First-principles data

Ni5Al6 in Immm / r2SCAN meta-GGA / lattice parameter a: 3.999 Å / lattice constant b: 5.760 Å / c lattice constant: 11.93 Å / mass per unit volume: 5.505 g/cm3 / average distance from each atom to its closest neighbor: 2.451 Å / smallest first-neighbour distance of nickel: 2.430 Å
orthorhombic TiSi₂O₆ in C222, at a pressure of 5 GPa / r2SCAN meta-GGA / lattice parameter a: 5.068 Å / lattice constant b: 9.223 Å / c lattice constant: 5.762 Å / mass per unit volume: 2.466 g/cm3 / average distance from each atom to its closest neighbor: 1.621 Å / mean distance d_avg of the 4 nearest atoms from the Ti site: 1.788 Å
orthorhombic ZrTi₃N₄ in Cmmm / DFT (PBEsol) / lattice parameter a: 6.087 Å / lattice constant b: 8.600 Å / c lattice constant: 3.048 Å / mass per unit volume: 6.054 g/cm3 / average distance from each atom to its closest neighbor: 2.125 Å
monoclinic Al₈C₂S₇O in Cm, +0.75% biaxial strain parallel to (010) / HSE06 hybrid DFT / lattice parameter a: 10.05 Å / lattice constant b: 6.646 Å / c lattice constant: 10.16 Å / mass per unit volume: 2.359 g/cm3 / average distance from each atom to its closest neighbor: 2.060 Å / smallest first-neighbour distance of sulfur: 2.227 Å
triclinic C₁₄H₁₀Br₄FeS₉ in P1̄ / rVV10 / lattice parameter a: 7.672 Å / lattice constant b: 8.839 Å / c lattice constant: 19.42 Å / mass per unit volume: 2.345 g/cm3 / average distance from each atom to its closest neighbor: 1.484 Å / smallest first-neighbour distance of iron: 2.358 Å
triclinic C₆H₁₄N₂Te₁₀ in P1̄, -1.6% strain applied along the [100] axis / rVV10 / lattice parameter a: 5.911 Å / lattice constant b: 9.290 Å / c lattice constant: 11.37 Å / mass per unit volume: 4.058 g/cm3 / average distance from each atom to its closest neighbor: 1.527 Å / smallest first-neighbour distance of hydrogen: 1.101 Å
rhombohedral Co₅In₂Ni in R3m, +2% biaxial strain parallel to (101̄0) / DFT (PBEsol) / lattice parameter a: 2.705 Å / c lattice constant: 49.45 Å / mass per unit volume: 9.080 g/cm3 / average distance from each atom to its closest neighbor: 2.495 Å / smallest first-neighbour distance of cobalt: 2.407 Å / longest Co bond length in the first coordination shell: 2.792 Å
tetragonal Sr₂Mn₃Bi₂O₂ in I4/mmm, nonmagnetic calculation / DFT (PBEsol) / lattice parameter a: 3.730 Å / c lattice constant: 23.73 Å / mass per unit volume: 7.946 g/cm3 / average distance from each atom to its closest neighbor: 2.361 Å; vs experiment: Sr2Mn3Bi2O2 (I4/mmm): a = 4.28 Å